DFT results

formula  symmetry  system  method  remark  computed VBM–CBM gap [eV]  measured
zinc-blende SiGe  F-43m  at 6 GPa  DFT-HSE06  -  1.03  Si0.5Ge0.5 (alloy, amorphous): optical gap 1.45 eV (film, hydrogenated a-Si,Ge:H, about 50 at.% Ge, glow discharge, Tauc plot)
NaSrP  R-3m  -  evGW@r²SCAN  -  1.85  -
Cu2CdGeSe3Te  Cm  -  LAK  -  0.36  -
chalcopyrite CuInSe2  I-42d  -  DFT-r2SCAN  doubtful: the gap is so narrow that the bands may be crossed or inverted  0.04  band gap 1.04 eV (chalcopyrite, single crystal, 300 K, spectroscopic ellipsometry)
AgVF6  C2/m  +1% strain applied along the [010] axis  WC  -  1.03  -
Sc3CoPd2Ag3Zn3  Imm2  -  HSE12s  -  0.00  -
alpha-Bi2Te3  -  -  r²SCAN+rVV10  -  0.67  band gap 0.15 eV (rhombohedral tetradymite, spectroscopy)
Mg4CuGa  I422  (100) plane strained biaxially by +1.5%  HSE03  -  0.00  -
Ti2VRh9  P-3m1  -  vdW-DF-C09  -  0.00  -
Mg3Y6Al2In  Immm  -  MS0  -  0.00  -
Ca2Pt3Au  R-3m  -  r²SCAN+rVV10  -  0.00  -
Al4NAs2Sb  I-42m  at 0.5 GPa  N12-SX  -  1.27  -
wurtzite ZnTe  P63mc  +1.5% uniaxial strain along [11-20]  DFT-HSE06  -  2.19  ZnTe (P63mc): band gap 2.3 eV (nanostructure, micro-photoluminescence of single nanowires at room temperature)
ordered Mg0.4Cd0.6S  R-3m  -  DFT-HSE06  -  1.81  -
ordered Mg0.75Cd0.25S  P-43m  -1.5% strain applied along the [001] axis  DFT-r2SCAN  -  3.26  -
NbMo2Pt  P42/mmc  -  DFT-HSE06  -  0.00  -